GGA-PBEsol run on LiAuF6 [R-3], Au-site Ag, substituted fraction x = 1/4 finished: calculated width of the largest electronic gap close to EF = 1.143 eV, calculated energy gap between occupied and unoccupied states = 1.143 eV
MACE-MPA-0 (machine-learned potential) run on Ir3CuCo2Al6 [P-3m1], (10-10) surface, 10.9 Å film finished: E_surf = 2.07 J/m²
GGA-PBE run on 2H-BaMnO3(11-20) surface [P6_3/mmc], thickness t = 11.5 Å (remark: not the ground state) finished: electron work function = 4.40 eV
GGA-PBE run on Mo [Im-3m], Pb substituting for Mo, 1 in 32 finished: unit cell dimension a = 3.176 angstrom, average of the 8 shortest interatomic distances from the doping site = 2.847 angstrom, per-atom volume change ΔV/V0 = 1.375 %
PET-OMAD-S+D3(BJ) (machine-learned potential) run on ordered Sn0.5Ge0.5Sb2Se4 [Cm], atomically thin sheet, layer count 1 finished: E_f = -0.19 eV atom⁻¹
r²SCAN+D3(BJ) run on ordered W0.5Mo0.5SSe [Pm], Se-site Cl (site 1 of 4), doped with 12.5% chlorine finished: calculated width of the largest electronic gap close to EF = 0.811 eV, calculated energy gap between occupied and unoccupied states = 0.000 eV; vs lab value: W0.5Mo0.5SSe (alloy, P63/mmc): optical gap = 1.74 eV (nanostructure, UV-Vis absorbance)
r²SCAN run on Ga2AlAs2Sb [P3m1], Ga-site Zn (next to 1 As and 3 Sb), doped with 12.5% zinc finished: calculated energy gap between occupied and unoccupied states = 0.000 eV
LDA run on SnPb2S3 [Immm], (100) surface, 8.3 Å film finished: E_surf = 0.40 J/m²
LDA run on NaLiS2 [C2/m], (010) surface, 9.2 Å film (remark: doubtful: it includes the strain energy of another functional's geometry) finished: E_surf = 0.60 J/m²
GGA-PBEsol run on FeCo3 [C2/c] finished: volume per atom = 10.6 Å³/atom
GGA-PBE run on Si4GeC3 [P-43m] finished: unit cell dimension a = 4.684 angstrom
SCAN run on TiMoAl10 [P312], neutral missing Al atom (site 3 of 5), simulation box of 36 atoms (remark: doubtful) finished: electronic density of states near the Fermi level (within about 0.4 eV) = 0.563 states/eV per atom